Zn2SSe (R3m); PET-OMAD-S (machine-learned potential); volume: 20.8 Å³ per atom
C40 tantalum disilicide (P6_422), -1.5% biaxial strain in the (11-20) plane; MACE-MPA-0 (machine-learned potential); volume: 14.2 Å³ per atom [measured: unstrained TaSi2 (P6422): volume = 14.47 Å³/atom (diffraction)]
orthorhombic antimony(III) selenide (Sb2Se3) (Pnma), +2% biaxial strain in the (100) plane; PBE+D3(BJ); volume: 27.0 Å³ per atom [measured: unstrained Sb2Se3 (Pnma): volume = 26.92 Å³/atom (diffraction)]
monoclinic Zn4Cd3MgO8 (Pm); MACE-MPA-0 (machine-learned potential); volume: 14.0 Å³ per atom
orthorhombic Ni3CoSi8 (Cmmm); PBE; volume: 13.2 Å³ per atom
Ruddlesden–Popper Ti3Ag2La2O10, at 5 GPa; LDA; volume: 11.4 Å³ per atom [measured: Ti3Ag2La2O10 (I4/mmm) at ambient pressure: volume = 12.43 Å³/atom (diffraction)]
tetragonal AlIn4AsSb4 (P4mm); PBEsol; volume: 26.5 Å³ per atom
orthorhombic ordered SnS0.5Se0.5 (Pmn2_1); r2SCAN+rVV10; volume: 25.9 Å³ per atom
tetragonal ordered Sc0.5Al0.5N (P4/mmm), +1% uniaxial strain along [100]; RPBE; volume: 10.5 Å³ per atom
Na2H2SbCl (Pm); PBE; volume: 23.3 Å³ per atom
rock-salt zinc(II) oxide (Fm-3m); SevenNet-l3i5+D3(BJ) (machine-learned potential); volume: 10.0 Å³ per atom [measured: ZnO (P63mc): volume = 11.90 Å³/atom (293 K, diffraction)]
NbTaCSi (R3m); LAK; volume: 14.5 Å³ per atom
ScLiH2F2 (R3m); SevenNet-l3i5+D3(BJ) (machine-learned potential); volume: 10.4 Å³ per atom
rhombohedral CoPtOSe (R3m), +0.8% biaxial strain in the (0001) plane; PBEsol; volume: 13.6 Å³ per atom
monoclinic ordered NbAs0.25P0.75 (C2); PET-OMat-S (machine-learned potential); volume: 16.6 Å³ per atom
Li2CuAs (Fm-3m); PBEsol; volume: 13.0 Å³ per atom
tetragonal Ti2Sr2Sb2OF2 (I4/mmm), +0.5% biaxial strain in the (001) plane; PBE; volume: 20.1 Å³ per atom
CeAlGe (I41md), +1.5% uniaxial strain along [100]; SevenNet-l3i5 (machine-learned potential); volume: 22.5 Å³ per atom
cubic Ga4MgCdO8 (F-43m), +1% biaxial strain in the (001) plane; SevenNet-0 (machine-learned potential); volume: 11.5 Å³ per atom
YNbCu2Si4 (P4mm); PET-MAD-S 1.6 (machine-learned potential); volume: 15.8 Å³ per atom
trigonal Sn8Pd3Au5 (P-3m1), -1.5% biaxial strain in the (0001) plane; PET-MAD-S 1.6 (machine-learned potential); volume: 21.4 Å³ per atom
monoclinic AlCuCo (Pm); PBE; volume: 12.4 Å³ per atom
rhombohedral NbTaNa2O6 (R3), +1% biaxial strain in the (0001) plane; PBE; volume: 12.4 Å³ per atom
tetragonal ZrHfLaLiO6 (I-4); PBE; volume: 13.4 Å³ per atom